{"compound": "yttrium manganese aluminum carbide (YMn₂Al₂C)", "space_group": "No. 123", "system": "neutral point defect Mn_{Al}, calculated in a cell of 24 atoms", "method": "HSE", "N(E) within ~0.4 eV of EF [states/eV per atom]": 0.344, "spin polarization near the Fermi level [%]": -12.51, "total spin magnetic moment of the cell [μ_B]": 16.75, "maximum local spin moment [μ_B]": 4.003}
{"compound": "TaSn₂SSe₅", "space_group": "No. 156", "system": "point defect Pb_{Sn} (next to 6 Se), substituted fraction x = 1/8", "method": "rMS-RPBEl", "N(E) within ~0.4 eV of EF [states/eV per atom]": 0.251}
{"compound": "MnP-type vanadium monosulfide", "system": "(010) surface, 7.9 Å thin film", "method": "r²SCAN", "avg. NN distance rNN [Å]": 2.256, "geometric slab thickness excluding atomic radii [Å]": 6.781, "shortest interatomic distance [Å]": 2.188}
{"compound": "ZrSnS2Te2", "space_group": "P3m1", "system": "W substituting for Sn (next to 6 Te), 1 in 8", "method": "LDA", "N(E) within ~0.4 eV of EF [states/eV per atom]": 0.394}
{"compound": "Fe₃Co₂Pt intermetallic", "space_group": "No. 164", "system": "(101̄0) surface, 14.0 Å thin film", "method": "HSE", "remark": "doubtful: the result may have an error that comes from the set-up or the analysis", "maximum local spin moment [μ_B]": 3.439}
{"compound": "CsMg4Bi3", "space_group": "P4/mmm", "method": "HISS", "calculated largest eigenvalue gap in the neighborhood of the Fermi level [eV]": 1.251, "calculated HOMO-LUMO gap [eV]": 1.251}
{"compound": "ZrRh3Ge2", "space_group": "P63/mmc", "method": "SCAN", "N(E) within ~0.4 eV of EF [states/eV per atom]": 0.307}
{"compound": "Pt₅Au intermetallic", "space_group": "No. 123", "method": "LDA (VWN)", "calculated band-gap energy [eV]": 0.0}
{"compound": "cobalt phosphoselenide", "space_group": "No. 29", "system": "point defect S_{P}, substituted fraction x = 1/8", "method": "HSE", "remark": "doubtful: it includes the strain energy of another functional's geometry", "energy of substitution [eV]": 1.0}
{"compound": "palladium zinc oxide (Pd₃Zn₂O₈)", "space_group": "No. 12", "method": "r2SCAN+rVV10", "hole effective mass (harmonic mean over directions) [m₀]": 2.683}
{"compound": "chalcopyrite copper aluminum diselenide", "system": "point defect Ni_{Cu}, substituted fraction x = 1/16", "method": "SevenNet-0+D3(BJ) (machine-learned potential)", "energy of substitution [eV]": 0.5}
{"compound": "potassium hexafluoroantimonate", "space_group": "No. 225", "system": "(001) surface, 9.0 Å thin film", "method": "PBEsol+D3(BJ)", "γ_surf [J/m2]": 0.1}
{"compound": "zircon scandium vanadate", "system": "(110) surface, 7.2 Å thin film", "method": "GW (G₀W₀@PBE)", "calculated band-gap energy [eV]": 5.3, "observed": "bulk ScVO4 (I41/amd): optical gap = 3.49 eV (77 K, lowest band of the luminescence excitation spectrum)"}
{"compound": "lanthanum silver copper arsenide (La₂AgCu₃As₄)", "space_group": "No. 21", "system": "point defect Zn_{As} (site 2 of 3), substituted fraction x = 1/12", "method": "r²SCAN", "N(E) within ~0.4 eV of EF [states/eV per atom]": 0.188}
{"compound": "TaSn₂ intermetallic", "space_group": "No. 140", "method": "r2SCAN+rVV10", "average volume per atom [Å^3/atom]": 22, "observed": "TaSn2 (Fddd): volume = 22.04 Å³/atom (diffraction)"}
{"compound": "CeCuOTe", "space_group": "No. 129", "system": "(101) surface, 11.1 Å thin film", "method": "optPBE-vdW", "remark": "doubtful: it includes the strain energy of another functional's geometry", "γ_surf [J/m2]": 0.7}